Calculated properties

Within PBEsol, Rb4SSe (P4/mmm) is found to have a G_VRH of 7.53 GPa, a modulus of elasticity (Hill average) of 19.60 GPa, a C11 of 26.12 GPa, a C12 of 13.02 GPa and a C13 of 10.32 GPa.
ordered Ga0.5Al0.5As (P21/m) was studied in LDA, where its formation energy equals -0.19 eV atom⁻¹.
Within SevenNet-l3i5 (machine-learned potential), Ga2 Sn1 Sr1 Zn1 (Imm2) is found to have a lowest zone-centre optic mode frequency (negative when imaginary) of 43.06 cm-1.
Within HSE06+D3(BJ), Zr3S3SeTe2 (Cm) (-3% biaxial strain in the (001) plane) is found to have a theoretical minimum direct energy gap of 0.588 eV.
Within r2SCAN, Cl6 Cs2 Si1 (Fm-3m) is found to have a formation energy of -1.79 eV atom⁻¹.
Within r2SCAN, B4 Hf1 W3 (Pmm2) is found to have a formation energy of -0.53 eV atom⁻¹.
As measured, Ge1 O4 Zn2 (R-3) has a volume of 13.41 Å³/atom (diffraction). Ge1 O4 Zn2 (Imma) was studied in r2SCAN, where its volume per atom equals 10.5 A^3/atom.
Within MACE-MPA-0+D3(BJ) (machine-learned potential), LiH4WNS4 (I-4) is found to have a lowest zone-centre optic mode frequency (negative when imaginary) of -55.80 cm-1.
Experimentally, InTe (I4/mcm) has a formation enthalpy of -17.2 kcal/mol (298 K). Within rVV10, InTe (P-6m2) is found to have a formation energy of -0.29 eV atom⁻¹.
Within PBEsol, kesterite Cu2ZnGeS4 (+1.5% (110) biaxial strain) is found to have a strain energy per atom of 3.966 meV atom⁻¹ and an average of the two in-plane principal stresses (tension taken as positive) of 2.303 GPa.
Bi2 S2 Se1 (R-3m) was studied in r2SCAN+D3(BJ), where its volume per atom equals 27.1 A^3/atom.
Within PBEsol, VRh (Cmmm) (+0.8% uniaxial strain along [001]) is found to have an electronic density of states near the Fermi level (within about 0.2 eV) of 0.822 states/eV per atom, an average Fermi velocity of 2.661 10⁵ m/s, a strain energy per atom of 0.835 meV atom⁻¹ and a uniaxial stress (tension positive) of 2.680 GPa.
Mg2 S5 Te1 Zn4 (P3) was studied in r2SCAN, where its average high-frequency dielectric constant equals 5.187, its long-wavelength refractive index n∞ averaged over polarisation directions equals 2.277 and its double refraction (ne − no) equals -0.008.
O6 Sr2 Ti1 Zr1 (C2/m) (+1.6% (001) biaxial strain) was studied in r2SCAN, where its lowest zone-centre optic mode frequency (negative when imaginary) equals 30.10 cm-1, its average high-frequency dielectric constant equals 4.851 and its long-wavelength refractive index n∞ averaged over polarisation directions equals 2.202.
ordered Si0.5Ge0.5 (P21) (uniaxially strained by -1% along [100]) was studied in r2SCAN, where its theoretical minimum direct energy gap equals 1.168 eV.
Within PET-OMat-S (machine-learned potential), ordered In0.2Al0.8P (R3m) (remark: without LO-TO splitting) is found to have a highest phonon wavenumber at q = 0 (without LO–TO splitting) of 462 cm-1.
Ta3Cr (P4/mmm) (on the lattice of Ta3W) was studied in OFR2, where its spin polarisation in the vicinity of the Fermi level equals -25.86 % and its largest atomic spin magnetic moment equals 1.317 Bohr magnetons.
Ga1 Zn2 Zr1 (I4/mmm) (fixed ZrGaAl2 cell) was studied in PBEsol, where its lowest zone-centre optic mode frequency (negative when imaginary) equals 16.21 cm-1.
Within SevenNet-l3i5+D3(BJ) (machine-learned potential), Hg3 Mg1 S1 Se2 Te1 (Cm) is found to have a lowest zone-centre optic mode frequency (negative when imaginary) of 12.98 cm-1.
Within HLE17, ordered ZnS0.25Te0.75 (P3m1) is found to have an electron effective mass m* of 0.20 mₑ.
Within PBEsol, Hf1 N4 V1 Zr2 (Pmmm) (fixed HfZr2TiN4 cell) (remark: doubtful) is found to have a largest atomic spin magnetic moment of 1.086 Bohr magnetons.
Measurements on I2 Sn1 (layered 2H-PbI2 type (1T) monolayer, P-3m1) find a band gap of 2.9 eV (monolayer, film, scanning tunnelling spectroscopy). Within DD-RSH-CAM, I2 Sn1 (P3m1) is found to have a theoretical minimum direct energy gap of 2.624 eV.
ordered ZnSe0.5Te0.5 (Pmc21) was studied in PET-OMat-S (machine-learned potential), where its volume per atom equals 26.5 A^3/atom.
Within LDA, Al2 As1 B1 P2 (I-4m2) (-1.6% (001) biaxial strain) is found to have a strain energy per atom of 5.101 meV atom⁻¹ and an average of the two in-plane principal stresses (tension taken as positive) of -2.863 GPa.